First-principles data

With DFT (PBEsol), we obtain for CoNiGeSi (space group Pm, No. 6) (under uniaxial strain of +1% in the [001] direction) an atomic volume of 12 Å3/atom.
Calculations on CoZnTe₂ (space group R3m, No. 160) (under uniaxial strain of +1.5% in the [1-100] direction) with DFT (PBEsol) yield an atomic volume of 25 Å3/atom.
With DFT (PBE), we obtain for InAlPSb (space group R3m, No. 160) an atomic volume of 28 Å3/atom.
Calculations on SrAl₂ZrO₆ (space group I-42m, No. 121) (at a pressure of 2.5 GPa) with rigid-ion Morse (force field) yield an atomic volume of 10 Å3/atom.
Calculations on W₂Mo₃ (space group R-3m, No. 166) (at a pressure of 10 GPa) with DFT (PBEsol) yield an atomic volume of 15 Å3/atom.
Calculations on Mo₃P (trimolybdenum phosphide) (space group I-42m, No. 121) (under biaxial strain of -3.6% in the (001) plane) with DFT (r2SCAN) yield an atomic volume of 14 Å3/atom. Measurements on unstrained Mo3P (I-42m) find a volume of 14.46 Å³/atom (173 K, diffraction).
With MACE-MPA-0+D3(BJ) (machine-learned potential), we obtain for MgCdSn₂O₄ (space group Pm, No. 6) an atomic volume of 16 Å3/atom.
Calculations on Lu (lutetium) (space group P6₃/mmc, No. 194) with CHGNet 0.3.0 (machine-learned potential) yield an atomic volume of 30 Å3/atom. In experiments on Lu (P63/mmc), the volume is 29.69 Å³/atom (diffraction).
Calculations on Rb₄TiPtF₁₂ (space group P-3m1, No. 164) with DFT (PBEsol) yield an atomic volume of 16 Å3/atom.
Calculations on Cs₃As (cesium arsenide) (space group P6₃/mmc, No. 194) with WC yield an atomic volume of 42 Å3/atom. As measured, Cs3As (P63cm) has a volume of 46.77 Å³/atom (293 K, diffraction).
With rigid-ion Morse (force field), we obtain for wurtzite zinc oxide (at a pressure of 8 GPa) an atomic volume of 11 Å3/atom. Experimentally, ZnO (P63mc) at ambient pressure has a volume of 11.90 Å³/atom (298 K, diffraction).
With RPBE, we obtain for CaMg₂Sb₂ (space group P-3m1, No. 164) an atomic volume of 30 Å3/atom. Experimentally, it has a volume of 28.51 Å³/atom (diffraction).
Calculations on rock-salt titanium carbide (space group Fm-3m, No. 225) (at a pressure of 3 GPa) with MEAM (force field) yield an atomic volume of 11 Å3/atom. As measured, TiC (Fm-3m) at ambient pressure has a volume of 10.13 Å³/atom (diffraction).
With DFT (PBEsol), we obtain for Si₃C₂Ge (space group C222₁, No. 20) an atomic volume of 13 Å3/atom.
Calculations on hexagonal close-packed ruthenium (under biaxial strain of -2.4% in the (11-20) plane) with EAM (force field) yield an atomic volume of 13 Å3/atom. In experiments on unstrained Ru (P63/mmc), the volume is 13.55 Å³/atom (diffraction).
Calculations on GeSi₃O₈ (space group P2/m, No. 10) with SevenNet-l3i5 (machine-learned potential) yield an atomic volume of 8 Å3/atom.